DFT results

rhombohedral Ga2Al2BAs5 in R3m by optB88-vdW => electron band mass 0.08 mₑ
monoclinic ordered Ta0.75Nb0.25Pd2 in C2/m by r2SCAN (remark: without LO-TO splitting) => ω_max(Γ) 211 1/cm
tetragonal La2NiO2 in I4/mmm, cell parameters taken from La2NiN2 by PBEsol+DMFT => largest paramagnetic-state d-shell local moment at long times 0.090 μ_B, largest unscreened (instantaneous) d-shell local moment 0.933 μ_B, mass enhancement factor 1.080
AuS2 in Pa-3 by PBEsol (remark: without LO-TO splitting) => ω_max(Γ) 509 1/cm
In2Al2As3Sb in R3m by r2SCAN => frequency of the lowest Γ-point optical mode (negative values denote imaginary frequencies) 32.00 1/cm
trigonal ordered TiS0.5Se1.25Te0.25 in P3m1 by r2SCAN+rVV10 (remark: without LO-TO splitting) => ω_max(Γ) 352 1/cm
anatase HfO2 in I4_1/amd, under an applied pressure of 3 GPa by r2SCAN0 => volume 13.4 A^3/atom [observed: HfO2 (P21/c) at ambient pressure: volume 11.53 Å³/atom (diffraction)]
tetragonal YPdAlSi2 in I-4m2 by HSE06 (remark: doubtful: it includes the strain energy of another functional's geometry) => formation energy per atom -0.82 eV atom⁻¹
hexagonal Ca3NP in P6_3/mmc by HSE06 (remark: without LO-TO splitting) => ω_max(Γ) 655 1/cm
rhombohedral ordered Cd0.2Zn0.8Se in R3m, (0001) biaxial strain, ε = -0.75% by PBEsol => volume 23.2 A^3/atom
Sc2GaN3 in P21/m by r2SCAN => formation energy per atom -1.50 eV atom⁻¹
cubic Zn2Si in Fm-3m, under biaxial strain of +2% in the (001) plane, other dimensions fixed by PET-MAD-S 1.6 (machine-learned potential) => strain energy 6.200 meV per atom, ⟨σ∥⟩ (tension positive) 2.879 GPa
GdSnO in P4/nmm by MS-PBEl (remark: doubtful: it includes the strain energy of another functional's geometry) => formation energy per atom -2.15 eV atom⁻¹
AgMg2BO4 in I-42m by PBEsol => computed minimum direct band gap 2.416 eV
EuGe2-type BaSi2 by MACE-MPA-0 (machine-learned potential) => frequency of the lowest Γ-point optical mode (negative values denote imaginary frequencies) 131.7 1/cm
cubic V3Sb in Pm-3n, cell parameters taken from V3Ge by PBEsol => frequency of the lowest Γ-point optical mode (negative values denote imaginary frequencies) 133.6 1/cm
orthorhombic CsInSe in Cmcm by PBEsol => formation energy per atom -0.79 eV atom⁻¹
CaAl2Si2-type BaMg2As2 in P-3m1 by r2SCAN => frequency of the lowest Γ-point optical mode (negative values denote imaginary frequencies) 90.91 1/cm, direction-averaged lattice contribution to the thermal conductivity at 300 K 6.630 W m-1 K-1, κph(300 K) perpendicular to the c axis 7.163 W m-1 K-1, lattice thermal conductivity κL along c at 300 K 5.562 W m-1 K-1, isotopically pure lattice thermal conductivity κ_pure at 300 K, averaged over x, y and z 6.717 W m-1 K-1
C15b Laves phase CaMgNi4 by PBEsol => frequency of the lowest Γ-point optical mode (negative values denote imaginary frequencies) 151.0 1/cm
double perovskite Cs2NaScBr6 in Fm-3m by PBEsol => volume 33.2 A^3/atom
rhombohedral NaCa2InBr6 in R3 by r2SCAN => electron band mass 0.83 mₑ
trigonal ordered Mg0.25Hg0.125Zn0.625S in P3m1 by PBEsol+D3(BJ) => formation energy per atom -0.93 eV atom⁻¹
ScTi2Ga4 in I4/mmm by r2SCAN (remark: doubtful: the average over energy may be far from the value at the Fermi level itself, and can even change the other way) => DOS near EF (about ±0.2 eV) 0.692 states/eV per atom
tetragonal Ba2HfS4 in I4/mmm by r2SCANh => computed minimum direct band gap 1.859 eV, median of the optical transition energies 6.192 eV